DFT results

Compound & Symmetry & System & Functional & Remark & Result & expt. \\
\hline
Zr2FePd & P4/mmm & - & DFT-PBEsol & - & DOS within ~0.4 eV of E_F 0.895 states/eV per atom; electron spin polarization in an energy window around E_F 11.19 %; maximum spin magnetic moment on a single atom 1.072 μ_B & - \\
WRuCu2 & I4/mmm & - & DFT (r2SCAN) & - & phonon contribution to the basal-plane electrical resistivity at 300 K 15.26 μΩ·cm; phonon-induced electrical resistivity in the c direction at 300 K 29.71 μΩ·cm; electron-phonon coupling constant λ 0.565; mean free path l_e of conduction electrons at 300 K 6.110 nm & - \\
Sr2MnHgO2Se2 & Cm & - & DFT (r2SCAN) & - & atomic volume 22.4 Å3/atom & - \\
Cu2ZnGeSe3Te & Cm & - & HSEsol & - & atomic volume 22.5 Å3/atom & - \\
NaRh3B & P6/mmm & - & mBEEF & doubtful & DOS within ~0.2 eV of E_F 0.859 states/eV per atom & - \\
Zr2PtPd & Cmmm & - & optB88-vdW & - & DOS within ~0.2 eV of E_F 1.058 states/eV per atom; Fermi-surface average of v_F 4.424 10⁵ m/s & - \\
Co4Ni & Immm & - & DFT (LDA) & - & net spin moment 1.39 μB/atom & - \\
WCr2 & Fd-3m & - & DFT (LDA) & - & atomic volume 12.4 Å3/atom & - \\
WTiSiGe & Pmm2 & - & DFT-PBEsol & without LO-TO splitting & highest-frequency Γ mode without LO–TO splitting 403 cm^-1 & - \\
CuZn2BS4 & I-4 & - & hybrid DFT (HSE06) & - & mass density 4.085 g/cm3; mean nearest-neighbor separation 2.090 Å; cell parameter a 5.151 Å; cell length c 10.21 Å; average distance d_avg from Zn to the 4 nearest atoms 2.352 Å & - \\
Na3CdH5 & I4/mcm & - & DFT (r2SCAN) & - & directional harmonic mean hole mass ⟨1/m_h*⟩⁻¹ 1.050 m_0 & - \\
MgSc3O & Pm-3m & under +1.5% shear between [110] and [001] & HSE12 & - & lowest zone-center optical phonon frequency (negative if imaginary) 217.5 cm^-1 & - \\
MgCd2Zn3S6 & P3m1 & - & PET-MAD-S 1.6 (machine-learned potential) & - & atomic volume 22.0 Å3/atom & - \\
Ba2LaRuO6 & P-1 & biaxial ε_∥ = +1%, (100) plane & r²SCAN+rVV10 & not the ground state & maximum spin magnetic moment on a single atom 1.817 μ_B; strain energy per atom 1.751 meV/atom; average in-plane stress (tensile positive) 1.799 GPa & unstrained Ba2LaRuO6 (P-1): ordered moment = 1.96 μB (powder, for Ru, neutron diffraction) \\
Al2PSbO8 & Cmmm & - & DFT (LDA) & without LO-TO splitting & highest-frequency Γ mode without LO–TO splitting 886 cm^-1 & - \\
CaY3 & P-6m2 & - & DFT-PBEsol & doubtful & phonon contribution to the basal-plane electrical resistivity at 300 K 146.3 μΩ·cm; phonon-induced electrical resistivity in the c direction at 300 K 158.1 μΩ·cm; electron-phonon coupling constant λ 0.584; mean free path l_e of conduction electrons at 300 K 1.556 nm & - \\